- zinc hexafluorostannate (ZnSnF₆) [Fm-3m, cubic]: LDA Poisson's ratio from the Hill-averaged bulk and shear moduli 0.346, longitudinal sound velocity vl (polycrystalline) 6.188 km/s, polycrystalline shear wave velocity 3.001 km/s, Debye temperature derived from elastic moduli 405.8 K
- HgBaNaAs [F-43m, cubic]: PBEsol Poisson's ratio from the Hill-averaged bulk and shear moduli 0.369, longitudinal sound velocity vl (polycrystalline) 2.693 km/s, polycrystalline shear wave velocity 1.229 km/s, Debye temperature derived from elastic moduli 135.4 K
- SnCo₄Y [Cmmm, orthorhombic]: PBEsol Poisson's ratio from the Hill-averaged bulk and shear moduli 0.289, longitudinal sound velocity vl (polycrystalline) 5.115 km/s, polycrystalline shear wave velocity 2.788 km/s, Debye temperature derived from elastic moduli 377.0 K
- Ir2RhCu [Pmm2]: PBEsol Poisson's ratio from the Hill-averaged bulk and shear moduli 0.294, longitudinal sound velocity vl (polycrystalline) 5.370 km/s, polycrystalline shear wave velocity 2.900 km/s, Debye temperature derived from elastic moduli 406.3 K
- ScCuCoGa [F-43m]: HSE06 Poisson's ratio from the Hill-averaged bulk and shear moduli 0.368, longitudinal sound velocity vl (polycrystalline) 5.088 km/s, polycrystalline shear wave velocity 2.324 km/s, Debye temperature derived from elastic moduli 324.5 K
- B1 hafnium carbide: PBEsol Poisson's ratio from the Hill-averaged bulk and shear moduli 0.199, longitudinal sound velocity vl (polycrystalline) 6.290 km/s, polycrystalline shear wave velocity 3.857 km/s, Debye temperature derived from elastic moduli 550.5 K [experiment: Poisson's ratio = 0.18 (298 K), Debye temperature = 553 K (from elastic constants, per gram-atom basis, average or preferred value)]
- B1 sodium bromide: LDA Poisson's ratio from the Hill-averaged bulk and shear moduli 0.272, longitudinal sound velocity vl (polycrystalline) 3.595 km/s, polycrystalline shear wave velocity 2.012 km/s, Debye temperature derived from elastic moduli 230.2 K [experiment: Poisson's ratio = 0.264 (rock salt, 295 K, Hill average of single-crystal constants, ultrasonic pulse), longitudinal speed of sound = 3.33 km/s (NaCl structure, polycrystal, derived from elastic constants and density, VRH average), transverse speed of sound = 1.885 km/s (298 K), Debye temperature = 224 K (NaCl structure, 298 K, from elastic constants)]
- GaMg₂Si [Amm2, orthorhombic]: PBEsol Poisson's ratio from the Hill-averaged bulk and shear moduli 0.292, longitudinal sound velocity vl (polycrystalline) 5.559 km/s, polycrystalline shear wave velocity 3.013 km/s, Debye temperature derived from elastic moduli 374.7 K
- MgO [Pm-3n]: PBEsol Poisson's ratio from the Hill-averaged bulk and shear moduli 0.348, longitudinal sound velocity vl (polycrystalline) 7.899 km/s, polycrystalline shear wave velocity 3.816 km/s, Debye temperature derived from elastic moduli 523.2 K [experiment: MgO (Fm-3m): longitudinal speed of sound = 9.692 km/s, Debye temperature = 946 K (calorimetric, low-temperature limit); MgO (periclase, Fm-3m): transverse speed of sound = 6.041 km/s (298 K, isotropic average from single crystal, ultrasonic interferometry); MgO (rock salt, Fm-3m): Poisson's ratio = 0.18 (293 K)]
- Ag₇Ni [Fm-3m, cubic]: PBEsol Poisson's ratio from the Hill-averaged bulk and shear moduli 0.355, longitudinal sound velocity vl (polycrystalline) 4.162 km/s, polycrystalline shear wave velocity 1.973 km/s, Debye temperature derived from elastic moduli 263.1 K
- LiTiRhPb [F-43m]: PBEsol Poisson's ratio from the Hill-averaged bulk and shear moduli 0.334, longitudinal sound velocity vl (polycrystalline) 4.485 km/s, polycrystalline shear wave velocity 2.241 km/s, Debye temperature derived from elastic moduli 298.6 K
- cubic antiperovskite Mg₃NSb: PBEsol Poisson's ratio from the Hill-averaged bulk and shear moduli 0.193, longitudinal sound velocity vl (polycrystalline) 6.332 km/s, polycrystalline shear wave velocity 3.904 km/s, Debye temperature derived from elastic moduli 505.3 K
- Al₂WTa [Pm, monoclinic]: PBEsol Poisson's ratio from the Hill-averaged bulk and shear moduli 0.305, longitudinal sound velocity vl (polycrystalline) 5.129 km/s, polycrystalline shear wave velocity 2.718 km/s, Debye temperature derived from elastic moduli 361.3 K
- Pd₂WV [Cmmm, orthorhombic]: PBEsol Poisson's ratio from the Hill-averaged bulk and shear moduli 0.303, longitudinal sound velocity vl (polycrystalline) 5.577 km/s, polycrystalline shear wave velocity 2.963 km/s, Debye temperature derived from elastic moduli 406.3 K
- K₂RbP [Fm-3m, cubic]: PBEsol Poisson's ratio from the Hill-averaged bulk and shear moduli 0.270, longitudinal sound velocity vl (polycrystalline) 3.385 km/s, polycrystalline shear wave velocity 1.900 km/s, Debye temperature derived from elastic moduli 200.6 K
- distrontium germanide (Sr₂Ge) [Fm-3m, cubic]: WC Poisson's ratio from the Hill-averaged bulk and shear moduli 0.251, longitudinal sound velocity vl (polycrystalline) 3.754 km/s, polycrystalline shear wave velocity 2.164 km/s, Debye temperature derived from elastic moduli 215.8 K
- Nb3W5 [Im-3m]: r2SCAN Poisson's ratio from the Hill-averaged bulk and shear moduli 0.328, longitudinal sound velocity vl (polycrystalline) 5.160 km/s, polycrystalline shear wave velocity 2.610 km/s, Debye temperature derived from elastic moduli 341.6 K
- YGaF6 [Fm-3m]: PBEsol Poisson's ratio from the Hill-averaged bulk and shear moduli 0.318, longitudinal sound velocity vl (polycrystalline) 6.577 km/s, polycrystalline shear wave velocity 3.399 km/s, Debye temperature derived from elastic moduli 443.7 K
- W₅Ta₃ [Im-3m, cubic]: r2SCAN Poisson's ratio from the Hill-averaged bulk and shear moduli 0.343, longitudinal sound velocity vl (polycrystalline) 4.695 km/s, polycrystalline shear wave velocity 2.294 km/s, Debye temperature derived from elastic moduli 300.8 K
- BiCu₃S₄ [P-43m, cubic]: SOGGA Poisson's ratio from the Hill-averaged bulk and shear moduli 0.418, longitudinal sound velocity vl (polycrystalline) 4.227 km/s, polycrystalline shear wave velocity 1.590 km/s, Debye temperature derived from elastic moduli 199.7 K
- Pt₄YMg [F-43m, cubic]: HSEsol Poisson's ratio from the Hill-averaged bulk and shear moduli 0.339, longitudinal sound velocity vl (polycrystalline) 4.440 km/s, polycrystalline shear wave velocity 2.191 km/s, Debye temperature derived from elastic moduli 282.6 K
- Ni₄RhTa [F-43m, cubic]: PBEsol Poisson's ratio from the Hill-averaged bulk and shear moduli 0.295, longitudinal sound velocity vl (polycrystalline) 5.941 km/s, polycrystalline shear wave velocity 3.202 km/s, Debye temperature derived from elastic moduli 467.4 K
- AlLa₃O [Pm-3m, cubic]: r2SCAN Poisson's ratio from the Hill-averaged bulk and shear moduli 0.254, longitudinal sound velocity vl (polycrystalline) 4.595 km/s, polycrystalline shear wave velocity 2.639 km/s, Debye temperature derived from elastic moduli 296.3 K
- magnesium hexafluorotitanate (MgTiF₆) [Fm-3m, cubic]: SOGGA Poisson's ratio from the Hill-averaged bulk and shear moduli 0.284, longitudinal sound velocity vl (polycrystalline) 7.157 km/s, polycrystalline shear wave velocity 3.928 km/s, Debye temperature derived from elastic moduli 538.1 K